Hf<sub>3</sub>CN<sub>2</sub> (Immm) / GGA-PBEsol / E<sub>form</sub>: -1.72 eV atom⁻¹
Cd5S2SeTe2 (R3m) / Stillinger-Weber (force field) / cell volume per atom: 28.8 Å³ per atom
CoCu (C2/m) / GGA-PBEsol / magnetic moment per atom: 0.77 μB/atom
InSe, nanosheet, uniaxial strain ε<sub>xx</sub> = +4%, x ∥ shortest lattice vector / HSE / calculated min. direct gap: 2.582 eV
Mo<sub>3</sub>Nb<sub>3</sub>Al<sub>2</sub>C<sub>4</sub> (P-3m1), uniaxial strain ∥ [11-20]: -1.5% / GGA-PBE / cell length a: 3.078 Å / c-axis length: 19.00 Å / mass density: 7.192 g/cm3 / average nearest-neighbor distance: 2.254 Å / shortest Al–neighbor distance in the first coordination shell: 2.801 Å / maximum first-shell bond length around aluminum: 3.078 Å
TaBSi2 (P3m1), on the lattice of TaBGe2 / r²SCAN / average nearest-neighbor distance: 2.222 Å / Si-site bond distance averaged over the first neighbor shell: 2.443 Å
h-ScN (P6<sub>3</sub>/mmc) / r²SCAN / cell volume per atom: 13.4 Å³ per atom [observed: ScN (Fm-3m): volume = 10.94 Å³/atom (diffraction)]
SnSi<sub>6</sub>C<sub>7</sub> (R3m), -2.25% [0001] uniaxial strain, lateral dimensions fixed / GGA-PBEsol / electron band mass: 0.39 m_e
rock-salt ErS / r²SCAN (remark: not the ground state) / magnetic moment per atom: 1.21 μB/atom
Hf<sub>2</sub>Ag (I4/mmm) / GGA-PBE / electronic DOS in a window of about ±0.2 eV centered on the Fermi energy: 0.417 states/eV per atom / mean magnitude of the group velocity on the Fermi surface: 4.607 10⁵ m/s
Cs2SnF6 (Fm-3m) / GGA-PBEsol / cell volume per atom: 21.3 Å³ per atom
Fe2InO4 (R-3m), +1.5% biaxial strain in the (0001) plane / GGA-PBEsol / relative change in the (0001) interplanar spacing: -1.528 %
Y<sub>2</sub>ScAlN<sub>4</sub> (Cm) / r²SCAN / mass density: 5.056 g/cm3 / average nearest-neighbor distance: 2.143 Å / cell length a: 10.77 Å / b-axis lattice constant: 3.226 Å / c-axis length: 5.827 Å / β angle of the conventional unit cell: 97.23 degrees
Ga<sub>2</sub>B<sub>3</sub>P<sub>5</sub> (Imm2), uniaxial strain ∥ [001]: +2.4% / GGA-PBEsol / cell length a: 3.397 Å / b-axis lattice constant: 17.05 Å / c-axis length: 5.095 Å / mass density: 3.676 g/cm3 / average nearest-neighbor distance: 2.060 Å / shortest P–neighbor distance in the first coordination shell: 1.994 Å
Ga5InN6 (P3m1) / r²SCAN0 / calculated E<sub>g</sub>: 2.76 eV
Pb3CdSn2Te6 (Cmmm) / DFT-LDA (remark: doubtful) / electronic DOS in a window of about ±0.4 eV centered on the Fermi energy: 0.117 states/eV per atom